First-principles data

We ran r²SCAN+rVV10 on Co2Cu3 (R-3m, rhombohedral) and found that its density of states within about 0.2 eV of the Fermi level is 0.453 states/eV per atom, its spin polarisation near the Fermi level is -39.57 % and its largest spin moment on one atom is 1.884 μB.
When RhCuZn4 (C2/m, monoclinic) is calculated with LDA (VWN), the density of states within about 0.2 eV of the Fermi level is 0.343 states/eV per atom.
When Pb4GeSe3Te2 (R-3m, rhombohedral) (lattice fixed to that of Pb4SnSe3Te2) is calculated with HSE06, the calculated smallest direct gap is 0.797 eV.
We ran PBEsol on Pb4Cd2Se3Te3 (Cm, monoclinic) (remark: doubtful: the gap is so narrow that the bands may be inverted) and found that its mean electron mass is 0.19 electron masses.
We ran r²SCAN on C7H5Sb (Pc, monoclinic) (remark: doubtful: it includes the strain energy of another functional's geometry) and found that its energy of formation is 0.30 eV per atom.
Measurements on unstrained AgAlO2 (Pna21) find a volume of 12.73 Å³/atom (diffraction). When beta-AgAlO2 (+1% biaxial strain parallel to (001)) is calculated with PBEsol, the volume is 12.7 Å³ per atom.
We ran rev-vdW-DF2 on PoBiBr (P3m1) and found that its energy of formation is -0.56 eV per atom.
We ran HSE06 on Bi2WO6 (Aea2, orthorhombic) (remark: doubtful) and found that its hole mass (harmonic mean over directions) is 6.163 m_e.
We ran r²SCAN-L on YPt3Ge (P4mm, tetragonal) and found that its calculated band gap is 0.00 eV.
When Y4PtGa3 (Imm2) (at 1 GPa) is calculated with PET-MAD-S 1.6 (machine-learned potential), the volume is 23.2 Å³ per atom.
We ran MACE-MPA-0 (machine-learned potential) on ScGaAl2O6 (P-3m1, trigonal) and found that its energy of formation is -2.97 eV per atom.
We ran HSE06 on TiV3Si2C6 (P3m1, trigonal) (lattice fixed to that of TiMo3Si2C6) (remark: doubtful: the average over energy may be far from the value at the Fermi level itself, and can even change the other way) and found that its density of states within about 0.4 eV of the Fermi level is 0.237 states/eV per atom.
We ran PBEsol on Mo5Ru3Ni2 (Cm, monoclinic) (under 10 GPa pressure) and found that its volume is 13.3 Å³ per atom.
When Ta2Re (I4/mmm) is calculated with HSE06, the calculated band gap is 0.00 eV.
When Nb8Re (I4/mmm, tetragonal) (under 8 GPa pressure) is calculated with GAM, the density of states within about 0.2 eV of the Fermi level is 1.117 states/eV per atom.
We ran r²SCAN on ZnCdVN3 (Cm, monoclinic) and found that its hole mass (harmonic mean over directions) is 1.188 m_e and its median energy of the optical transitions is 4.681 eV.
We ran PBEsol on GaAl4P2As3 (I-4m2, tetragonal) (remark: doubtful) and found that its mean electron mass is 0.32 electron masses.
As measured, unstrained Li3GaN2 (Ia-3) has a volume of 9.20 Å³/atom (diffraction). When Li3GaN2 (Ia-3) (-2% biaxial strain in the (110) plane) is calculated with r²SCAN, the volume is 8.8 Å³ per atom.
When Sr2RhZnN (P4/mmm, tetragonal) is calculated with vdW-DF-cx, the calculated band gap is 0.00 eV.
When MnH2 (I4/mmm, tetragonal) is calculated with optB88-vdW (remark: not the ground state), the largest spin moment on one atom is 2.097 μB.
We ran PBEsol on Ru5Ir (Amm2, orthorhombic) and found that its density is 14.37 g/cm³, its mean distance to the nearest neighbour is 2.635 Å, its lattice constant a is 4.264 Å, its lattice constant b is 2.696 Å, its lattice constant c is 14.02 Å and its mean distance from the Ru site to its 12 nearest neighbours is 2.667 Å.
We ran HSE06 on Sc2AlBN4 (P-6m2, hexagonal) and found that its calculated smallest direct gap is 1.470 eV.
When Ti3TaCo4Ga4 (Pmm2, orthorhombic) is calculated with MACE-MPA-0 (machine-learned potential), the volume is 13.9 Å³ per atom.
When Co3CuAl3 (R3m, rhombohedral) (uniaxial [0001] strain of +3%) is calculated with r²SCAN, the calculated band gap is 0.00 eV.